Calculated properties

Ni1 Ru1 V1 [#187]
functional: HSE06
D(E) averaged from about 0.2 eV below to about 0.2 eV above E_F: 0.562 states/eV per atom
average v_F: 4.597 10⁵ m/s
Hill shear modulus: 90.00 GPa
E_VRH: 242.7 GPa
elastic modulus C11: 436.0 GPa
elastic modulus C12: 168.8 GPa

Ag1 Au5 [#189], +0.75% shear deformation between [0001] and [11-20]
functional: EAM (force field)
frequency of the lowest Γ-point optical mode (negative values denote imaginary frequencies): 51.03 cm-1

Cd2Zn5S5Te2 [R3m]
functional: PET-OMat-S (machine-learned potential)
elastic modulus C44: 20.05 GPa
isotropic Poisson ratio (VRH): 0.312
longitudinal wave velocity of the polycrystalline aggregate: 4.223 km/s
shear sound speed (polycrystalline): 2.207 km/s
θ_D from elastic constants: 253.2 K

Cd3 Te5 Zn2 [#160]
functional: PBEsol0
calculated band gap: 2.11 eV
measured: Zn0.40Cd0.60Te (alloy, F-43m): band gap = 1.84 eV (film, 4.5 K, exciton photoluminescence plus binding energy)

Se1 Zn1 [#186], constrained to the ZnS lattice
functional: HSE06
calculated band gap: 3.16 eV
measured: unstrained Se1 Zn1 (F-43m): band gap = 2.6 eV (0 K)

Al1 Co1 Ti1 [#107], uniaxial [001] strain of -1%
functional: HSE06
calculated band gap: 0.00 eV

La2Cu2I [P-6m2]
functional: SCAN
formation energy from the elements: -0.77 eV per atom

δ′-NbN [P63/mmc], -0.75% uniaxial strain along [1-100]
functional: CHGNet 0.3.0 (machine-learned potential)
E_strain: 0.282 meV per atom
uniaxial stress (tension positive): -0.946 GPa

Ba10 Eu1 La1 [#139]
functional: r²SCAN
cell volume per atom: 60.7 Å^3/atom

Al2 B2 Ga1 N5 [#44], external pressure of 4 GPa
functional: r2SCAN0
calculated band gap: 5.10 eV

Pd1 Ta2 [#69]
functional: PBEsol
shear sound speed (polycrystalline): 2.062 km/s
θ_D from elastic constants: 271.9 K

Zn1 Zr5 [#189]
functional: r²SCAN
cell volume per atom: 21.8 Å^3/atom

Co1 O6 Pb1 Ru1 [#149], external pressure of 4 GPa
functional: HSE06
maximum site-projected spin moment: 1.767 μ_B

Ti3 Y1 [#63]
functional: PBEsol
remark: without LO-TO splitting
highest Γ-point phonon frequency: 234 cm-1

BaSrZn4In2Ga2 [Amm2]
functional: r2SCAN+rVV10+SOC
calculated band gap: 0.00 eV

Br6 Ca1 Th1 [#12]
functional: HSE06+D3(BJ)
m_e*: 0.90 m_0

Hf1 Se1 Te1 [#164]
functional: BEEF-vdW
D(E) averaged from about 0.2 eV below to about 0.2 eV above E_F: 0.241 states/eV per atom

In1 Na1 S2 [#164]
functional: RPA@r2SCAN
formation energy from the elements: -1.17 eV per atom

Br6 Mo1 [#148]
functional: sX-LDA
cell volume per atom: 27.1 Å^3/atom

Si2 Ti2 V1 [#127], [110] axis strained by +1%, remaining dimensions unchanged
functional: HISS
D(E) averaged from about 0.2 eV below to about 0.2 eV above E_F: 0.318 states/eV per atom
E_strain: 1.558 meV per atom
uniaxial stress (tension positive): 3.452 GPa

O4 Sc1 Ta1 [#119]
functional: PBEsol
formation energy from the elements: -3.24 eV per atom

WN [Pm-3m], -1% biaxial strain in the (001) plane
functional: PBEsol
ab-plane electron-phonon resistivity at 300 K: 15.02 uOhm cm
c-axis ρ_e-ph at 300 K: 15.39 uOhm cm
electron-phonon coupling constant λ: 0.478
electron MFP at 300 K: 7.595 nm

ZnB2O4 [C2/c]
functional: MS-B86bl
cell volume per atom: 8.6 Å^3/atom

Mg1 Se2 Te3 Zn4 [#1]
functional: PBEsol
average high-frequency dielectric constant: 7.796
n_∞ (orientational average): 2.792

Au1 Ru1 Sn1 Zn1 [#216]
functional: optB88-vdW
D(E) averaged from about 0.2 eV below to about 0.2 eV above E_F: 0.796 states/eV per atom
average v_F: 4.292 10⁵ m/s

Al1 Cu1 Se2 [#160]
functional: LDA
cell volume per atom: 21.4 Å^3/atom
measured: Al1 Cu1 Se2 (I-42d): volume = 21.54 Å³/atom (diffraction)

Ga1 In1 S2 Se1 [#8]
functional: DD-RSH-CAM
calculated band gap: 1.80 eV

Mg3 Sc1 [#194]
functional: vdW-DF-cx
cell volume per atom: 22.7 Å^3/atom

Ga4Al2AsP5 [Cm]
functional: optPBE-vdW
cell volume per atom: 21.5 Å^3/atom

Ac2 La1 Na3 Te6 [#12]
functional: r2SCAN+D3(BJ)
average high-frequency dielectric constant: 6.095
n_∞ (orientational average): 2.469

Au1 S2 Sb1 [#6]
functional: BEEF-vdW
Hill shear modulus: 6.31 GPa
E_VRH: 15.85 GPa
isotropic Poisson ratio (VRH): 0.256

Ca1 O8 Zn7 [#156], (10-10) plane strained biaxially by +2.25%
functional: r²SCAN
remark: without LO-TO splitting
highest Γ-point phonon frequency: 551 cm-1